| compound | symmetry | case | measured | functional | remark | result |
|---|---|---|---|---|---|---|
| TlW6O18 | P6mm | Nb-on-W substitution (NbW) (site 1 of 2), 1 in 6 | - | DFT (PBEsol) | - | unit-cell parameter a 7.396 Å; c-axis length 7.813 Å; mean distance between the dopant and its 6 nearest neighbours 1.979 Å; ΔV/V (per-atom volumes) 1.860 % |
| MgCd2O3(10-10) surface | P-3m1 | 8.4 Å film | - | DFT (PBE) | - | workfunction 5.11 eV |
| SnPt3S2Se6 | P3m1 | - | - | r2SCAN meta-GGA | - | density of electronic states g(E) within roughly 0.4 eV on either side of the Fermi level 0.115 states/eV per atom |
| HfW(100) surface | Cmmm | 8.3 Å film | - | r2SCAN meta-GGA | - | workfunction 3.63 eV |
| KAgGeF6 | F-43m | neutral K vacancy, 36-atom cell, from the pure elements | - | MACE-MPA-0 (machine-learned potential) | - | defect formation energy 4.48 eV |
| NbSiC2 | P3m1 | Mo-on-Nb substitution (MoNb) (site 2 of 2), 1 in 8 | - | r2SCAN+D3(BJ)-ATM | - | density of electronic states g(E) within roughly 0.4 eV on either side of the Fermi level 0.289 states/eV per atom |
| CoMoS2Se2 | Cm | sheet, 2 layers | - | DFT (PBE) | - | workfunction 4.83 eV |
| Li2SiO3(110) surface | Cmc21 | 14.0 Å film | - | r2SCAN meta-GGA | - | average distance from each atom to its closest neighbor 1.703 Å; geometric slab thickness excluding atomic radii 13.90 Å; shortest interatomic distance d_min 1.567 Å |
| TaTiRu2 | P4/mmm | - | - | PET-OMat-S (machine-learned potential) | - | formation energy -0.53 eV per atom |
| Mo12CoPtAl2 | Fm-3 | - | - | DFT (PBE) | - | density ρ 9.937 g/cc; average distance from each atom to its closest neighbor 2.542 Å; unit-cell parameter a 9.918 Å; mean nearest-neighbour (NN) distance of platinum for a coordination number of 12 2.809 Å; mean nearest-neighbour (NN) distance of cobalt for a coordination number of 12 2.743 Å |
| Ba2CaPbZr4O12 | I4/mmm | - | - | DFT (PBE) | - | electron effective mass 0.52 mₑ |
| Li2MnCoP2 | P-4m2 | - | - | revPBE | doubtful | density of electronic states g(E) within roughly 0.4 eV on either side of the Fermi level 0.519 states/eV per atom |
| AlBN2 | R3m | - | - | HSE03 | - | computed direct band gap 4.885 eV |
| ordered Ga0.2Al0.8P(100) surface | I-4 | 13.1 Å film | - | PBEsol+D3(BJ) | doubtful: it includes the strain energy of another functional's geometry | E_surf 1.81 J m-2 |
| wurtzite SnC | - | - | - | HSE06 hybrid DFT | - | computed electronic band gap 1.63 eV |
| WTiSe2Te2 | P-6m2 | neutral antisite Se on the Te sublattice (SeTe), 24-atom cell | - | DFT-LDA | - | density of electronic states g(E) within roughly 0.4 eV on either side of the Fermi level 0.452 states/eV per atom |
| Heusler MnFe2Al | Fm-3m | Zn-on-Fe substitution (ZnFe), 1 in 16 | - | DFT (PBEsol) | not the ground state | density of electronic states g(E) within roughly 0.4 eV on either side of the Fermi level 0.892 states/eV per atom; spin polarisation in the vicinity of the Fermi level 69.52 %; total magnetization of the cell 16.11 μ_B; max. atomic spin moment m_s 2.134 μ_B |
| LaCu2Si2 | I4/mmm | Co-on-Cu substitution (CoCu), 1 in 10 | - | r2SCAN meta-GGA | - | density of electronic states g(E) within roughly 0.4 eV on either side of the Fermi level 0.343 states/eV per atom |
| ordered Hf0.5Ti0.5Si2 | Amm2 | neutral antisite Ti on the Si sublattice (TiSi) (site 4 of 4), 30-atom cell, from the pure elements | - | DFT (PBEsol) | - | defect formation energy 1.31 eV |
| W2C | Pbcn | neutral native W interstitial (W_i), 24-atom cell | - | DFT (PBEsol) | - | density of electronic states g(E) within roughly 0.4 eV on either side of the Fermi level 0.451 states/eV per atom |
| PbGeSSe | Pmn21 | (100) surface, 4.0 Å film | - | DFT (PBEsol) | - | average distance from each atom to its closest neighbor 2.640 Å; geometric slab thickness excluding atomic radii 2.240 Å; shortest interatomic distance d_min 2.600 Å |
| C49-TiSi2 | - | - | TiSi2 (Fddd): formation enthalpy -171 kJ/mol, or -0.591 eV/atom (solute-solvent drop calorimetry) | rVV10 | doubtful: it includes the strain energy of another functional's geometry | formation energy -0.43 eV per atom |
| 2H-SiC | - | Al-on-Si substitution (AlSi), 1 in 18 | - | DFT (PBE) | doubtful | total magnetization of the cell 0.271 μ_B; max. atomic spin moment m_s 0.019 μ_B |
| quartz-type GeO2(0001) surface | - | 9.5 Å film | - | DFT (PBEsol) | - | E_vac − E_VBM 8.24 eV |
| Ac | Fm-3m | substitutional Cs impurity (CsAc), 3.7% Cs | - | r2SCAN meta-GGA | - | unit-cell parameter a 5.725 Å; mean distance between the dopant and its 12 nearest neighbours 4.149 Å; ΔV/V (per-atom volumes) 1.660 % |
| In8SbPAs6 | Cm | - | - | DFT (PBE) | - | V/N 30.0 Å³ per atom |
| Mg4ZnO5 | I4/m | In substituting for Zn, 1 in 4 | - | DFT (PBE) | - | computed widest DOS gap near the Fermi level E_F 2.584 eV; computed E_LUMO − E_HOMO 0.000 eV |
| Ga2Al3P2As3 | Cm | - | - | DFT (PBE) | - | electron effective mass 0.26 mₑ |
| InP | - | (110) film, about 8 Å thick | - | PBE+D4 | - | computed direct band gap 1.326 eV |
| PtSeTe | P3m1 | atomically thin sheet, 1 layer | - | DFT (PBE) | - | density of electronic states g(E) within roughly 0.2 eV on either side of the Fermi level 0.309 states/eV per atom |
| Nb2Cr2CN(110) surface | P4mm | 8.6 Å film | - | r2SCAN meta-GGA | - | density of electronic states g(E) within roughly 0.2 eV on either side of the Fermi level 0.552 states/eV per atom |
| 2H-AgCoO2 | P63/mmc | (11-20) surface, 5.8 Å film | - | r2SCAN meta-GGA | - | computed direct band gap 0.620 eV |